First-principles data

| formula | space group | case | functional | remark | result | lab value |
|---|---|---|---|---|---|---|
| In7As4Sb3 | #160 | - | PET-OMat-S+D3(BJ) (machine-learned potential) | - | C44 16.47 GPa; VRH Poisson's ratio 0.319; hardness (Vickers, empirical estimate) 2.917 GPa; polycrystalline longitudinal elastic wave velocity vl 3.617 km/s; aggregate shear-wave velocity VS 1.863 km/s; θD from elastic constants 197.1 K | - |
| Ti2TaMo3 | #6 | - | AM05 | - | density of electronic states g(E) within roughly 0.4 eV on either side of the Fermi level 0.918 states/eV per atom | - |
| InGa3PBi3 | #38 | - | r²SCAN+D4 | - | density of electronic states g(E) within roughly 0.2 eV on either side of the Fermi level 0.165 states/eV per atom | - |
| ordered Ba0.5Sr0.5NbO3 | #225 | at 5 GPa | DFT (PBEsol) | - | V/N 12.9 Å^3/atom | - |
| ordered Mg0.5Zn0.5O | #141 | - | hybrid DFT (HSE06) | - | V/N 9.5 Å^3/atom | - |
| Pb3Ge4 | #166 | - | PET-OMAD-S (machine-learned potential) | - | C44 14.64 GPa; VRH Poisson's ratio 0.322; polycrystalline longitudinal elastic wave velocity vl 3.013 km/s; aggregate shear-wave velocity VS 1.544 km/s; θD from elastic constants 165.1 K | - |
| SrGaN | P4/nmm | -2% uniaxial strain along [100] | DFT (PBEsol) | - | V/N 18.0 Å^3/atom | - |
| AgAlTeSe | Pm | - | DFT (PBEsol) | - | polycrystalline longitudinal elastic wave velocity vl 3.567 km/s; aggregate shear-wave velocity VS 1.706 km/s; θD from elastic constants 190.2 K | - |
| Ta4MoPd | #123 | - | DFT (r2SCAN) | - | c-axis resistivity–mean free path product 11.82 10⁻¹⁶ Ω m² | - |
| MgTaNi2 | #225 | - | DFT (LDA) | - | lowest zone-center optical phonon frequency (negative if imaginary) 122.7 cm⁻¹ | - |
| GeIBr | #12 | - | r²SCAN+rVV10 | without LO-TO splitting | highest-frequency Γ mode without LO–TO splitting 189 cm⁻¹ | - |
| LaRu2B2 | #70 | - | DFT (LDA) | - | enthalpy of formation -0.49 eV atom⁻¹ | - |
| ordered ZrRhAs0.25P0.75 | #215 | - | DFT (r2SCAN) | - | static εr 20.9 | - |
| Cd2PbSTe2 | #156 | - | DFT (r2SCAN) | - | crystallographic density Dx 5.722 g/cm^3; ⟨dNN⟩ 2.765 Å; unit cell dimension a 4.443 Å; length of lattice vector c 12.21 Å; mean distance between the lead site and the 4 closest atoms 3.144 Å | - |
| AsSBr | #2 | at 6 GPa | rVV10 | - | V/N 22.2 Å^3/atom | - |
| CsCl-type iron monosilicide | - | at 12 GPa | DFT (PBEsol) | without LO-TO splitting | highest-frequency Γ mode without LO–TO splitting 367 cm⁻¹ | FeSi (cubic B20, P213) at ambient pressure: highest zone-centre phonon 454 cm⁻¹ (single crystal, 4 K, far-infrared reflectivity) |